With r2SCAN0, we obtain for InAlAsSb (Pmm2) (remark: doubtful: it includes the strain energy of another functional's geometry) a ΔE relative to the Pm configuration of -6.385 meV per atom.
With PBE+D3(BJ), we obtain for Mo2S3Se (P-3m1) a unit cell dimension a of 3.179 Å, a lattice parameter c of 24.49 Å, a mass per unit volume of 5.687 g/cm3 and a mean nearest-neighbor separation of 2.421 Å.
With HSEsol, we obtain for tetragonal PTO (P4mm) (+1.2% [100] uniaxial strain) a calculated E_gap of 3.1 eV.
Calculations on 27R-silicon carbide (R3m) (ε_biax = -1.2% in the (0001) plane) with EDIP (force field) yield a volume of 10 Å3/atom. In experiments on unstrained SiC (27-layer polytype, R3m), the volume is 10.34 Å³/atom (diffraction).
With PET-MAD-S 1.6 (machine-learned potential), we obtain for NiZnSn8 (C222) (ε_biax = -0.75% in the (100) plane) an E_strain of 0.623 meV per atom and an average of the two in-plane principal stresses (tension taken as positive) of -0.543 GPa.
Calculations on Cu7Co (Pmmm) with PBE yield a DOS within ~0.2 eV of EF of 0.592 states/eV per atom, a DOS spin polarization near EF of -44.58 % and a highest spin moment of any atom of 1.510 μB.
With PBE+D3(BJ), we obtain for SnCdO2 (P4mm) a volume of 17 Å3/atom.
With PBE+D3(BJ), we obtain for HfWS2Se2 (P3m1) (at 2 GPa) a DOS within ~0.4 eV of EF of 0.198 states/eV per atom.
With PBEsol, we obtain for galena (PbS) (Fm-3m) a unit cell dimension a of 5.895 Å, a mass per unit volume of 7.759 g/cm3 and a mean nearest-neighbor separation of 2.947 Å. Experiment gives PbS (Fm-3m) a = 5.94 Å (cubic) and a density of 7.6 g/cm³ (cubic, 298 K).
With PBEsol, we obtain for zirconium dioxide (ZrO2) (P42/nmc) (+2.4% [110] uniaxial strain) (remark: without LO-TO splitting) a highest phonon wavenumber at q = 0 (without LO–TO splitting) of 635 cm^-1. Experimentally, unstrained ZrO2 (tetragonal, P42/nmc) has a highest zone-centre phonon of 648 cm⁻¹ (powder, Raman spectroscopy).
Calculations on Hf2ZrSnO8 (P-42m) with PBEsol (remark: doubtful: it includes the strain energy of another functional's geometry) yield a ΔHf of -3.1 eV per atom.
With r²SCAN, we obtain for Ga3SbAs2 (P3m1) a C44 of 36.77 GPa, a VRH Poisson's ratio of 0.242, a Vickers hardness (empirical model) of 6.095 GPa, a longitudinal sound velocity vl (polycrystalline) of 4.702 km s⁻¹, an aggregate shear-wave velocity VS of 2.744 km s⁻¹ and a Debye temperature from elastic constants of 310.6 K.
Calculations on Mn2SbPb (P-6m2) with PET-OMat-S (machine-learned potential) yield a volume of 22 Å3/atom.
Calculations on NbW (R-3m) with LDA (VWN) yield a DOS within ~0.2 eV of EF of 1.191 states/eV per atom and a ⟨vF⟩ of 4.871 10⁵ m/s.
With SevenNet-0 (machine-learned potential), we obtain for Hf6TaNbC8 (C2/m) a K0 of 265 GPa.
With r²SCAN, we obtain for AlBAs2 (P-6m2) (remark: doubtful: it includes the strain energy of another functional's geometry) a ΔHf of 0.5 eV per atom.
With RPBE, we obtain for AgNbO2S (Ima2) a harmonic average of the effective mass of holes over crystal directions of 0.778 m0.
With PBE, we obtain for Al6Se7 (P21/m) (remark: doubtful: it includes the strain energy of another functional's geometry) a ΔHf of -0.6 eV per atom.
Calculations on SnMoO4 (Cmmm) with LDA yield a calculated E_gap of 0.0 eV.
Calculations on AgAlSeS (I212121) with PBEsol yield a ΔHf of -0.7 eV per atom.
Calculations on zirconium(IV) sulfide (ZrS2) (Pca21) (-1.5% [100] uniaxial strain) with GFN1-xTB (tight binding) yield a harmonic average of the effective mass of holes over crystal directions of 0.772 m0, an E_strain of 1.415 meV per atom and a σ (uniaxial, tension positive) of -1.474 GPa.
Calculations on Cs6CdZnBr10 (I-42m) with PBE yield a ΔHf of -1.6 eV per atom.
Calculations on NbTaZr2Si4 (Pmmm) with PBE yield a DOS within ~0.2 eV of EF of 0.445 states/eV per atom.
With vdW-DF, we obtain for BaPbZr2O6 (Pmm2) (ε_biax = +3% in the (001) plane) an E_strain of 20.82 meV per atom and an average of the two in-plane principal stresses (tension taken as positive) of 6.747 GPa.
Calculations on In8Te3Se3S2 (P3m1) (-1.2% [1-100] uniaxial strain) with HSE06@PBE yield a calculated minimum vertical band gap of 0.695 eV.
With PBEsol, we obtain for fcc copper a mass per unit volume of 9.216 g/cm3, a mean nearest-neighbor separation of 2.530 Å, a unit cell dimension a of 3.578 Å and a mean Cu-site bond distance (CN = 12) of 2.530 Å. When it is measured, the density is 8.92 g/cm³ (annealed) and a = 3.61 Å (fcc, 298 K).
With PET-MAD-S 1.6 (machine-learned potential), we obtain for TiNbRu2 (P4/mmm) a K0 of 169 GPa.
Calculations on RuCoNi (P21/m) (ε_biax = +1.5% in the (100) plane) with PBEsol yield a magnetic moment of 0.5 μ_B/atom.
With r²SCAN, we obtain for Mg3ZnO4 (Pm-3m) (at 15 GPa) a static dielectric constant κ of 10.
Calculations on CsRbSnF6 (P3m1) (ε_biax = +1% in the (10-10) plane) with PBEsol yield a conduction-band effective mass of 0.66 m0.
With rigid-ion Morse (force field), we obtain for Sr2SnTiO6 (I4/m) (-0.5% biaxial strain in the (100) plane) (remark: doubtful) an E_strain of 0.655 meV per atom and an average of the two in-plane principal stresses (tension taken as positive) of -1.661 GPa.
Calculations on rock-salt zirconium mononitride (Fm-3m) (+3% biaxial strain parallel to (001), zero out-of-plane strain) with PBEsol (remark: without LO-TO splitting) yield a highest phonon wavenumber at q = 0 (without LO–TO splitting) of 490 cm^-1.